Simulation summary

When intermetallic MnAuNi (#107) is calculated with PET-OMat-S (machine-learned potential) (remark: not the ground state; without LO-TO splitting), the highest phonon wavenumber at q = 0 (without LO–TO splitting) is 215 1/cm. When zirconium niobium nitride (ZrNb$_{2}$N) (#129) is calculated with DFT (PBEsol) (remark: without LO-TO splitting), the highest phonon wavenumber at q = 0 (without LO–TO splitting) is 558 1/cm. Experimentally, MgAl2O4 (cubic spinel, Fd-3m) has a highest zone-centre phonon of 782 cm⁻¹ (single crystal, Raman spectroscopy). We ran r2SCAN+D4 on magnesium aluminum oxide (MgAl$_{2}$O$_{4}$) (#63) (remark: without LO-TO splitting) and found that its highest phonon wavenumber at q = 0 (without LO–TO splitting) is 814 1/cm. We ran hybrid DFT (HSE06) on intermetallic LaYInZn (#216) (remark: without LO-TO splitting) and found that its highest phonon wavenumber at q = 0 (without LO–TO splitting) is 135 1/cm. When Al$_{2}$InP$_{2}$Sb (#119) (under 2 GPa) is calculated with DFT (r2SCAN) (remark: without LO-TO splitting), the highest phonon wavenumber at q = 0 (without LO–TO splitting) is 415 1/cm. When Ba$_{3}$S$_{2}$Te (#164) is calculated with DFT (PBEsol) (remark: without LO-TO splitting), the highest phonon wavenumber at q = 0 (without LO–TO splitting) is 218 1/cm. When strontium calcium bromide (SrCaBr$_{2}$) (#166) (+3% [1-100] uniaxial strain, lateral dimensions fixed) is calculated with DFT (PBEsol) (remark: without LO-TO splitting), the highest phonon wavenumber at q = 0 (without LO–TO splitting) is 154 1/cm. When tungsten germanide (WGe$_{2}$) (#139) is calculated with vdW-DF (remark: without LO-TO splitting), the highest phonon wavenumber at q = 0 (without LO–TO splitting) is 239 1/cm. When Al6P3As2Sb (Pmm2) is calculated with DFT (PBEsol) (remark: without LO-TO splitting), the highest phonon wavenumber at q = 0 (without LO–TO splitting) is 441 1/cm. We ran DFT (r2SCAN) on F$_{3}$MoO$_{3}$Rb$_{3}$ (#146) (remark: without LO-TO splitting) and found that its highest phonon wavenumber at q = 0 (without LO–TO splitting) is 904 1/cm. When Al$_{5}$As$_{4}$Sb (#119) is calculated with DFT (PBEsol) (remark: without LO-TO splitting), the highest phonon wavenumber at q = 0 (without LO–TO splitting) is 373 1/cm. When intermetallic Cu$_{5}$Ga (#65) (under biaxial strain of +2% in the (001) plane, other dimensions fixed) is calculated with DFT (PBEsol) (remark: without LO-TO splitting), the highest phonon wavenumber at q = 0 (without LO–TO splitting) is 221 1/cm. When As$_{4}$Cd$_{2}$GeSi (#82) (under 1.5 GPa) is calculated with PET-OMAD-S (machine-learned potential) (remark: without LO-TO splitting), the highest phonon wavenumber at q = 0 (without LO–TO splitting) is 381 1/cm. We ran DFT (PBEsol) on Ba2OsBiO6 (R-3) (-1.5% uniaxial strain along [1-100]) (remark: not the ground state; doubtful: the cells may differ in a second way, such as a distortion that only some of them made, so their differences needn't come from the stated change; without LO-TO splitting) and found that its highest phonon wavenumber at q = 0 (without LO–TO splitting) is 716 1/cm. We ran PET-MAD-S 1.6 (machine-learned potential) on intermetallic Zr$_{3}$Ir$_{2}$CuAl$_{3}$ (#189) (remark: without LO-TO splitting) and found that its highest phonon wavenumber at q = 0 (without LO–TO splitting) is 308 1/cm. We ran DFT (PBEsol) on C$_{2}$InO$_{6}$Rb (#148) (remark: without LO-TO splitting) and found that its highest phonon wavenumber at q = 0 (without LO–TO splitting) is 1396 1/cm. When intermetallic In$_{3}$Al$_{2}$Bi$_{2}$ (#12) (constrained to the In$_{3}$Ga$_{2}$Bi$_{2}$ lattice) is calculated with DFT (PBEsol) (remark: without LO-TO splitting), the highest phonon wavenumber at q = 0 (without LO–TO splitting) is 323 1/cm. When MgInAlSe4 (I-4) (+0.5% biaxial strain in the (110) plane) is calculated with DFT (PBEsol) (remark: without LO-TO splitting), the highest phonon wavenumber at q = 0 (without LO–TO splitting) is 361 1/cm. We ran PET-MAD-S 1.6 (machine-learned potential) on IrRhPt10 (C2/m) (remark: without LO-TO splitting) and found that its highest phonon wavenumber at q = 0 (without LO–TO splitting) is 195 1/cm. When InGa3Te2Se2 (R3m) is calculated with PET-OMat-S+D3(BJ) (machine-learned potential) (remark: without LO-TO splitting), the highest phonon wavenumber at q = 0 (without LO–TO splitting) is 280 1/cm. When Mn2RuC6N6 (P-31m) is calculated with DFT (r2SCAN) (remark: not the ground state; without LO-TO splitting), the highest phonon wavenumber at q = 0 (without LO–TO splitting) is 2146 1/cm. We ran DFT (PBEsol) on barium copper selenide (Ba$_{2}$Cu$_{3}$Se$_{5}$) (#65) (remark: without LO-TO splitting) and found that its highest phonon wavenumber at q = 0 (without LO–TO splitting) is 271 1/cm. When intermetallic Nb$_{2}$V$_{3}$Fe (#166) is calculated with DFT (PBEsol) (remark: without LO-TO splitting), the highest phonon wavenumber at q = 0 (without LO–TO splitting) is 408 1/cm. When Be$_{2}$Cd$_{3}$SSe$_{4}$ (#160) is calculated with DFT (r2SCAN) (remark: without LO-TO splitting), the highest phonon wavenumber at q = 0 (without LO–TO splitting) is 550 1/cm. When KNa$_{2}$OPS$_{3}$ (#8) is calculated with DFT (r2SCAN) (remark: without LO-TO splitting), the highest phonon wavenumber at q = 0 (without LO–TO splitting) is 1025 1/cm. We ran DFT (PBEsol) on AlB$_{2}$GaSb$_{4}$ (#8) (remark: without LO-TO splitting) and found that its highest phonon wavenumber at q = 0 (without LO–TO splitting) is 555 1/cm. We ran DFT (r2SCAN) on Cd$_{3}$HgS$_{2}$Se$_{2}$ (#160) (+2.25% shear deformation between [0001] and [11-20]) (remark: without LO-TO splitting) and found that its highest phonon wavenumber at q = 0 (without LO–TO splitting) is 280 1/cm. When zirconium molybdenum ruthenium silicide (Zr$_{3}$MoRu$_{2}$Si$_{3}$) (#38) is calculated with PET-OMat-S (machine-learned potential) (remark: without LO-TO splitting), the highest phonon wavenumber at q = 0 (without LO–TO splitting) is 390 1/cm. When 1T-HfSe$_{2}$ (#164) (+4.5% shear deformation between [1-100] and [0001]) is calculated with optB86b-vdW (remark: without LO-TO splitting), the highest phonon wavenumber at q = 0 (without LO–TO splitting) is 216 1/cm. When Se$_{2}$SnTe$_{2}$Zr (#156) (constrained to the ZrTiSe$_{2}$Te$_{2}$ lattice) is calculated with r2SCAN+rVV10 (remark: without LO-TO splitting), the highest phonon wavenumber at q = 0 (without LO–TO splitting) is 254 1/cm. We ran DFT (r2SCAN) on As$_{2}$CaO$_{6}$ (#12) (remark: without LO-TO splitting) and found that its highest phonon wavenumber at q = 0 (without LO–TO splitting) is 979 1/cm. When Ta3Cu2 (I4/mmm) is calculated with DFT (r2SCAN) (remark: without LO-TO splitting), the highest phonon wavenumber at q = 0 (without LO–TO splitting) is 203 1/cm.